Au₃Mg [No. 221] / PET-OMAD-S (machine-learned potential) / GH 29.85 GPa / Young's modulus (Voigt–Reuss–Hill average) 83.16 GPa / stiffness matrix element C11 161.7 GPa / stiffness matrix element C12 112.9 GPa / stiffness matrix element C44 34.17 GPa / Poisson's ratio from the Hill-averaged bulk and shear moduli 0.393
InNa₂AgO₂ [No. 107] / DFT (PBEsol) (remark: doubtful) / GH 13.00 GPa / Young's modulus (Voigt–Reuss–Hill average) 35.20 GPa / stiffness matrix element C11 79.34 GPa / stiffness matrix element C12 14.76 GPa / stiffness matrix element C13 27.20 GPa / stiffness matrix element C33 64.96 GPa
GaSb-I / PET-OMat-S (machine-learned potential) / GH 30.09 GPa / Young's modulus (Voigt–Reuss–Hill average) 74.00 GPa / stiffness matrix element C11 74.13 GPa / stiffness matrix element C12 31.42 GPa / stiffness matrix element C44 37.85 GPa / Poisson's ratio from the Hill-averaged bulk and shear moduli 0.230; vs experimental value: shear modulus = 34 GPa (polycrystal, 298 K), Young's modulus = 76 GPa (sphalerite), C11 = 88.39 GPa (298 K, ultrasonic wave velocities), C12 = 40.3 GPa (at 298 K, from ultrasonic wave velocities), C44 = 43.2 GPa (cubic), Poisson's ratio = 0.31 (zincblende)
NdLaCrGa₆ [No. 216] / PET-OMat-S (machine-learned potential) / GH 28.86 GPa / Young's modulus (Voigt–Reuss–Hill average) 75.83 GPa / stiffness matrix element C11 144.9 GPa / stiffness matrix element C12 29.41 GPa / stiffness matrix element C44 17.42 GPa